DFT results

Crystal	Symmetry	experimental value	Theory	a-axis lattice constant [angstrom]	b lattice parameter [angstrom]	Cell parameter along the c axis [angstrom]	Theoretical density [g/cc]	Nearest-neighbor distance averaged over all atoms [angstrom]	Average distance from B to its 2 nearest neighbors [angstrom]
orthorhombic Ta<sub>3</sub>B<sub>4</sub>	Immm	a = 3.133 Å (on the paper's own axes), density = 13.5 g/cm³ (D7b, orthorhombic)	r2SCAN	3.135	3.285	14.01	13.49	2.063	1.832